Calculated properties

Be3HgCdSe5 (Imm2), +2.4% uniaxial deformation along [100]
functional: PBE
volume per atom: 22 Å3/atom

TaK3O8 (I-42m), (001) in-plane biaxial strain of -1.5%
functional: r²SCAN+D3(BJ)-ATM
volume per atom: 14 Å3/atom

Sc2In3AlN6 (Pmmm)
functional: PET-MAD-S 1.6 (machine-learned potential)
volume per atom: 11 Å3/atom

ordered AlP0.5As0.5 (R3m), (0001) in-plane biaxial strain of +0.5%
functional: LDA
volume per atom: 21 Å3/atom

B2NP (P-3m1)
functional: rVV10
volume per atom: 11 Å3/atom

Ga2In3AsSb4 (R3m), (0001) in-plane biaxial strain of -0.8%
functional: MACE-MPA-0 (machine-learned potential)
volume per atom: 32 Å3/atom

In4Ga3AlN8 (Pm), +2% biaxial strain in the (001) plane
functional: PBE
volume per atom: 14 Å3/atom

ST12 Ge
functional: PBEsol
volume per atom: 21 Å3/atom
observed: volume = 20.45 Å³/atom (diffraction)

2H-SiC (P63mc)
functional: WC
volume per atom: 10 Å3/atom
observed: volume = 10.34 Å³/atom (diffraction)

In2Cr3 (R-3m)
functional: PET-OMat-S (machine-learned potential)
volume per atom: 16 Å3/atom

HgBr (I4/mmm), -0.8% uniaxial deformation along [100]
functional: r²SCAN+D3(BJ)
volume per atom: 30 Å3/atom
observed: unstrained HgBr (I4/mmm): volume = 30.00 Å³/atom (diffraction)

ordered In0.5Ga0.5Se (R3m)
functional: LDA
volume per atom: 26 Å3/atom

W2VGe3Si3 (I4mm)
functional: optB88-vdW
volume per atom: 15 Å3/atom

Sr2InSbN4 (C2/m)
functional: PBE
volume per atom: 15 Å3/atom

Al4Ba (I4/mmm)
functional: PBEsol
volume per atom: 23 Å3/atom

ordered MoS0.5Se1.5 (P-3m1), (0001) in-plane biaxial strain of -0.75%
functional: GFN1-xTB (tight binding)
remark: doubtful: it relaxed to a cell whose proportions differ from the given one's by over 8%
volume per atom: 19 Å3/atom

HfWMo2N4 (P2/m), at 6 GPa
functional: revPBE
volume per atom: 11 Å3/atom

Cu2AuAgLa4Se8 (P2), +1.5% uniaxial deformation along [010]
functional: PET-OMat-S (machine-learned potential)
volume per atom: 25 Å3/atom

Zn2AsBr (R3m)
functional: PBE+rVV10L
volume per atom: 26 Å3/atom

Pt3Co3Fe2 (P-4m2), +1.2% uniaxial deformation along [001]
functional: EAM (force field)
volume per atom: 12 Å3/atom

MnSbSe2I (C2/m), spin-polarized, FM
functional: r2SCAN
volume per atom: 28 Å3/atom
observed: MnSbSe2I (C2/m): volume = 27.15 Å³/atom (153 K, diffraction)

ordered HfS0.5Se1.5 (P3m1), (0001) in-plane biaxial strain of -0.5%
functional: LDA
volume per atom: 22 Å3/atom

GaBiO3 (C2/m)
functional: PBE
volume per atom: 14 Å3/atom

Al2Ga6P7As (P3m1)
functional: PET-OMAD-S (machine-learned potential)
volume per atom: 21 Å3/atom

Cu4Ni (R-3m)
functional: PBEsol
volume per atom: 11 Å3/atom

C (Fd-3m)
functional: PBE
volume per atom: 6 Å3/atom
observed: volume = 5.67 Å³/atom (diffraction)

Cd2Mg5O7 (I4/mmm)
functional: PBE
volume per atom: 11 Å3/atom

NbScO4 (P-4m2), at 2 GPa
functional: LDA
volume per atom: 10 Å3/atom

VMoN2 (P3m1), P3m1 order with 12% unlike pairs
functional: PBE
volume per atom: 9 Å3/atom

ZnSiN2 (P3m1), (0001) in-plane biaxial strain of +3.6%
functional: PET-OMAD-S (machine-learned potential)
volume per atom: 11 Å3/atom

WS2 (P63/mmc)
functional: PET-MAD-S 1.6+D3(BJ) (machine-learned potential)
volume per atom: 18 Å3/atom
observed: volume = 17.68 Å³/atom (diffraction)

Hg2Ge (Fm-3m)
functional: PBEsol
volume per atom: 24 Å3/atom